Simulation summary

[r2SCAN+rVV10] KLi2Ag3S3 (P6322): E_f = -0.75 eV/atom
[DFT (r2SCAN)] NbO2 (P21/c): E_f = -2.79 eV/atom; vs experiment: NbO2 (I41/a): formation enthalpy -790 kJ/mol
[r2SCAN+D4] orthorhombic TaCuS3 (Pnma): E_f = -0.92 eV/atom
[DFT (r2SCAN)] tetragonal Ni2GdAs2 (I4/mmm): E_f = -0.82 eV/atom
[DFT (r2SCAN)] orthorhombic TaTlNaF7 (Cmcm): E_f = -3.19 eV/atom
[DFT (PBE)] tetragonal Al9Sc2Li (P4/mmm): E_f = -0.33 eV/atom
[optB86b-vdW] monoclinic Hg3Te2Br2 (C2): E_f = -0.28 eV/atom
[r2SCAN+rVV10] tetragonal Ni3Te (I4/mmm): E_f = -0.04 eV/atom
[r2SCAN+rVV10] tetragonal CuSeO3 (P4/nmm): E_f = -0.38 eV/atom; vs experiment: CuSeO3 (orthorhombic, Pbca): formation enthalpy -431.5 kJ/mol, or -0.8944 eV/atom (298 K)
[r2SCAN+rVV10] AgTlPo (Pnma): E_f = -0.13 eV/atom
[DFT (r2SCAN)] cubic Cs3As (Fm-3m): E_f = -0.39 eV/atom
[r2SCAN+U] Lu2Mn6O9 (Cmcm): E_f = -2.49 eV/atom
[r2SCAN+U] KAgV2O6 (C2/c): E_f = -2.06 eV/atom
[DFT (r2SCAN)] rhombohedral PdBaH6 (R-3m): E_f = -0.27 eV/atom
[r2SCAN+rVV10] monoclinic WCl4 (P2_1/c): E_f = -0.99 eV/atom; vs experiment: WCl4 (C2/m): formation enthalpy -443.5 kJ/mol
[DFT (r2SCAN)] tetragonal Mn2Pr2O3Se2 (I4/mmm): E_f = -2.44 eV/atom
[DFT (r2SCAN)] monoclinic PdLi2F5 (C2/c): E_f = -2.34 eV/atom
[DFT (r2SCAN)] rhombohedral ZnIr3Ca3Ge4 (R3m), treated as non-magnetic: E_f = -0.63 eV/atom
[r2SCAN+U] tetragonal MgLa2O4 (I4/m): E_f = -3.30 eV/atom
[DFT (r2SCAN)] rhombohedral Zr3KTe6 (R-3): E_f = -1.15 eV/atom
[r2SCAN+U] monoclinic Re2CoO8 (Cm): E_f = -1.72 eV/atom
[DFT (r2SCAN)] orthorhombic CaCO3 (Cmcm): E_f = -2.41 eV/atom; vs experiment: CaCO3 (calcite, R-3c): formation enthalpy -1206.9 kJ/mol, or -2.5018 eV/atom (298 K)
[DFT (r2SCAN)] Cu2(PO4)(OH) (Pnnm): E_f = -1.47 eV/atom; vs experiment: formation enthalpy -1384 kJ/mol (powder, 298.15 K, acid-solution calorimetry in 5 N HCl)
[rev-vdW-DF2] monoclinic AsNS2F6 (C2/m): E_f = -1.46 eV/atom; vs experiment: AsNS2F6 (phase not stated): formation enthalpy -1.4653 eV/atom (298 K, fluorine reaction calorimetry)